Simulation summary

r2SCAN+U+rVV10 run on niobium molybdenum chloride (NbMoCl₇) [C2/m] finished: atomic volume = 25 Å3/atom
r2SCAN run on zirconium tin sulfide (ZrSnS₃) [Pnma] finished: net magnetic moment μ = 0.0 μ_B/atom
an optimally tuned hybrid (PBE-based) run on lutetium copper sulfide (LuCuS₂) [P3m1] finished: optimally tuned short-range exact-exchange fraction = 24.3 %, spread of the Wannier function used for tuning = 0.61 Å²
r2SCAN run on LaOs4B4 [P42/n] finished: net magnetic moment μ = 0.0 μ_B/atom
r2SCAN run on GeNb₂O₇ [P2/c] finished: calculated energy gap = 3.1 eV
PBE run on yttrium indium oxide (YInO₃) [P6₃/mmc] finished: E_f = -2.5 eV per atom
r2SCAN run on LiInSi2N4 [Pc] finished: ρ = 4.48 g/cm^3, formation energy ΔE_cp relative to the most competing phases = -4 meV atom⁻¹, cohesive energy (E_coh) = 5.08 eV per atom
r2SCAN run on rubidium manganese fluoride (Rb₇Mn₂F₁₁) [I4/mmm] finished: ρ = 3.94 g/cm^3, formation energy ΔE_cp relative to the most competing phases = 11 meV atom⁻¹, cohesive energy (E_coh) = 4.00 eV per atom
r2SCAN+rVV10 run on nickel uranium oxide (Ni₃UO₆) [Cmc2₁] finished: ρ = 7.54 g/cm^3, cohesive energy (E_coh) = 5.76 eV per atom
r2SCAN+U run on barium iron oxide (BaFe₂O₄) [Ama2] finished: maximum atomic magnetic moment μ_max = 3.66 Bohr magnetons, saturation magnetisation μ_0M_s = 0.00 T, E(lowest non-FM order) − E(FM) = -318 meV per magnetic atom [experiment: BaFe2O4 (gamma, stuffed tridymite, orthorhombic Cmc2_1, Cmc21): ordered moment = 3.74 μB (for Fe, 300 K, neutron powder diffraction)]
r2SCAN run on lithium silver fluoride (LiAgF₆) [R-3] finished: calculated minimum direct band gap = 1.83 eV
PBE run on lanthanum nickel boride (La₂Ni₅B₄) [C2/m] finished: E_f = -0.5 eV per atom